Formula; Symmetry; Theory; Mean atomic volume [Å3/atom]; experimental value
NiSO3·6H2O; R3; r²SCAN+U+rVV10; 8.6; volume 8.79 Å³/atom (diffraction)
Pd2GeO6; C2/m, No. 12; r²SCAN+rVV10; 11.2; -
Zr4Co; I4/m, No. 87; DFT-r2SCAN; 20.6; -
Hg2PuF8; I-4, No. 82; r²SCAN+U; 15.1; -
Zr2Se3; C2/c, No. 15; DFT-r2SCAN; 23.1; -
MnNiRuGa; F-43m, No. 216; DFT-r2SCAN; 12.8; -
AcScNpO6; P-31c; DFT-r2SCAN; 15.7; -
Sn6SbTe3Se2; C2/m; r²SCAN+rVV10; 29.3; -